ScVTe2O8 (P21/c): calculated and measured properties

Volume: measured: 13.98 Å³/atom (298 K, diffraction) | calculated: r2SCAN+rVV10 13.61 Å³/atom; HSE06 15.94 Å³/atom
Density: measured: 4.742 g/cm³ (calculated from unit cell) | calculated: HSE06 4.16 g/cm³; r2SCAN+rVV10 4.87 g/cm³